First-principles data

Al2Fe3Ge (P4/mmm, No. 123)
functional: hybrid DFT (HSE06)
remark: doubtful: the cell isn't fully relaxed
total magnetic moment per atom: 1.25 μ_B/atom

O4VZn2 (Fd-3m, No. 227)
functional: DFT (LDA)
total magnetic moment per atom: 0.14 μ_B/atom

CoGeMn2 (F-43m, No. 216), +1.5% shear strain between [110] and [001]
functional: DFT (r2SCAN)
remark: doubtful: the run may have ended in a false, metastable or unconverged electronic or spin state
total magnetic moment per atom: 2.23 μ_B/atom
observed: unstrained CoGeMn2 (F-43m): saturation moment per atom = 0.7475 μB (polycrystal, 5 K, SQUID)

CoMoNb2 (P4/mmm, No. 123), +3.6% uniaxial strain along [001]
functional: TASK
total magnetic moment per atom: 0.35 μ_B/atom

CrNbO6Sr2 (C2/m, No. 12), +1% uniaxial strain along [010]
functional: CAM-B3LYP
remark: not the ground state
total magnetic moment per atom: 0.30 μ_B/atom

FeMn2Ta3 (P4/mmm, No. 123), on the lattice of V3Mn2Fe
functional: DFT-PBEsol
total magnetic moment per atom: 0.05 μ_B/atom

perovskite gadolinium scandate
functional: BEEF-vdW
total magnetic moment per atom: 1.40 μ_B/atom

BaF6MnZn (P312, No. 149)
functional: PBEsol+U
total magnetic moment per atom: 0.56 μ_B/atom

WHfVO6 (P312)
functional: PBEsol+SOC
remark: not the ground state
total magnetic moment per atom: 0.32 μ_B/atom

Gd2BiO2 (I4/mmm), -1% biaxial strain in the (001) plane
functional: DFT-PBEsol
total magnetic moment per atom: 2.79 μ_B/atom

AgTi (Pmma, No. 51)
functional: r2SCAN+SOC
total magnetic moment per atom: 0.65 μ_B/atom

MnPd7 (Fm-3m, No. 225)
functional: DFT (r2SCAN)
remark: not the ground state; doubtful: two programs disagree under PBEsol
total magnetic moment per atom: 0.80 μ_B/atom